DFT results

PET-OMat-S (machine-learned potential) predicts that orthorhombic tantalum oxide Ta2O5 in Pmm2, orthorhombic has a volume of 13 A^3/atom. In experiments on Ta2O5 (Pmmm), the volume is 12.73 Å³/atom (diffraction). PBE+D4+SOC predicts that tetragonal ordered Cd0.5Zn0.5S in P-4m2, tetragonal (on the lattice of CdZnSe2) has a hole effective mass (harmonic mean over directions) of 0.328 m_e. PET-OMat-S (machine-learned potential) gives Mn4SnN4 in P-43m a volume of 13 A^3/atom. DFT (LDA) predicts that tetragonal ordered Cd0.2Zn0.8S in I-4m2, tetragonal (on the lattice of CdZn4Se5) has a calculated minimum direct energy gap of 1.214 eV. When Cd0.2Zn0.8S (alloy, F-43m) is measured, the band gap is 3.25 eV (film, 190 nm, optical absorption).